First-principles data

Crystal, Space group, Case, Theory, Remark, Result, experimental value
Ag₄SnSb, P4/mmm, -, r2SCAN+SOC, -, mean atomic volume 20.4 Å³/atom, -
ZnTeO₄, P2/c, -, PBEsol, -, mean atomic volume 11.2 Å³/atom, -
Hf₅CN₄, I4/m, external pressure of 6 GPa, PBEsol, -, mean atomic volume 11.3 Å³/atom, -
LiLa2AuO2Se2, P-4m2, -, TM, -, hole effective mass (harmonic mean over directions) 0.513 m0, -
LaFe2Ge2, I4/mmm, -0.8% uniaxial strain along [100], MACE-MPA-0 (machine-learned potential), -, lowest zone-center optical phonon frequency (negative if imaginary) 84.83 1/cm, -
SrCu₃S₂O₂, Amm2, -, PBEsol+DMFT, -, largest persistent d-electron local moment in the paramagnet 0.016 μ_B; largest equal-time local magnetic moment of any d shell 0.451 μ_B; QP mass enhancement 1.009, -
Li2MgSnTe4, P2/m, -, PBEsol, without LO-TO splitting, maximum zone-center phonon frequency (no LO-TO splitting) 253 1/cm, -
La₂Ni₄AsPN₂, Amm2, -, PBEsol, -, heat of formation -0.89 eV/atom, -
AgInGa₄TeS₃Se₄, Cm, -, HSE06, -, computed E_g 1.35 eV, -
SbI₃Br₂Cl₆, P1̄, external pressure of 6 GPa, MS0, -, computed min. direct gap 1.253 eV, -
Ti₂WMoC₄, P2/m, -, r²SCAN, -, mean atomic volume 10.2 Å³/atom, -
AgHfNbO₅, C2/c, -, r²SCAN, without LO-TO splitting, maximum zone-center phonon frequency (no LO-TO splitting) 912 1/cm, -
InGa₄P₂Bi₃, I4̄m2, -, r²SCAN, -, mean atomic volume 28.1 Å³/atom, -
Ti3NbN4, Pmm2, -, r²SCAN, -, computed E_g 0.00 eV, -
CsTlCu₂Cl₄, I222, -, r2SCAN+SOC, -, CBM effective mass 1.01 m0, -
Pb₄CdSTe₄, R3̄m, +1.6% equibiaxial strain in (0001), PET-OMAD-S (machine-learned potential), -, strain energy 2.050 meV atom⁻¹; ⟨σ_∥⟩ (tension positive) 0.735 GPa, -
RuPtP, F-43m, -, HSE06, -, density of states N(E) averaged over approximately E_F ± 0.2 eV 0.250 states/eV per atom; mean magnitude of the group velocity on the Fermi surface 11.33 10⁵ m/s, -
Ti₆CN₅, R32, -, PBEsol, -, lowest zone-center optical phonon frequency (negative if imaginary) 171.7 1/cm, -
Li₂ZnBr₂Cl₂, Cmm2, -, r2SCAN+D3(BJ), -, average ε_∞ 2.826; direction-averaged n(0) 1.681, -
trigonal BaSi2, P-3m1, -, PBEsol, -, phonon-limited basal-plane resistivity at 300 K 22.71 μΩ·cm; phonon resistivity ρ_ph parallel to c at T = 300 K 41.49 μΩ·cm; total EPC strength λ 0.418; conduction-electron mean free path at 300 K 7.867 nm, -
Al₂S₂IBr, Cm, -, rVV10, -, heat of formation -1.19 eV/atom, -
InGa₂AsSb₂, P3m1, -1.2% equibiaxial strain in (0001), PBEsol, -, mean atomic volume 28.1 Å³/atom, -
Ba₂CdSb₂, Cmc2₁, -, PBEsol, -, CBM effective mass 0.16 m0, -
CdI2-type hafnium(IV) selenide, -, -0.75% equibiaxial strain in (0001), HSE06+D3(BJ), -, computed E_g 1.03 eV, "unstrained HfSe2 (CdI2 type, P-3m1): band gap 1.13 eV (indirect, optical absorption)"
Sc2SnSeS3, Cm, -, HSE06, -, mean atomic volume 24.7 Å³/atom, -
Ti₃FeRh₂, P4/mmm, -, HSE06, "doubtful: the cells may be in different spin or electronic states, so their differences needn't come from the stated change", lowest zone-center optical phonon frequency (negative if imaginary) 41.35 1/cm, -
corundum-type gallium sesquioxide, -, +2% equibiaxial strain in (101̄0), PET-OMAD-S (machine-learned potential), -, strain energy 8.432 meV atom⁻¹; ⟨σ_∥⟩ (tension positive) 6.779 GPa, -
LaSc₃GaN₅, R3m, using the YSc₃GaN₅ cell parameters, PBEsol, -, density of states N(E) averaged over approximately E_F ± 0.2 eV 0.045 states/eV per atom, -
LaAg₂GeSi, I4mm, +2.4% equibiaxial strain in (001), HSE06, without LO-TO splitting, maximum zone-center phonon frequency (no LO-TO splitting) 356 1/cm, -
strontium gallate, C2, -, HSE06, -, computed E_g 4.70 eV, SrGa2O4 (phase not stated): optical gap 4.7 eV (optical absorption)
SrMnSnSb, Cmcm, -, HSE06, -, heat of formation -0.45 eV/atom, -
geikielite (MgTiO3), R-3, -, r²SCAN, -, elastic tensor component C44 89.14 GPa; isotropic Poisson ratio (VRH) 0.275; longitudinal wave speed c_L in a polycrystal 8.953 km/s; polycrystalline transverse sound velocity 4.991 km/s; elastic-constant Debye temperature T_D 762.3 K, "longitudinal speed of sound 8.38 km/s (ilmenite structure, polycrystal), transverse speed of sound 4.49 km/s (ilmenite structure, polycrystal), Debye temperature 687 K (from elastic constants, from the density and sound velocities measured by Liebermann)"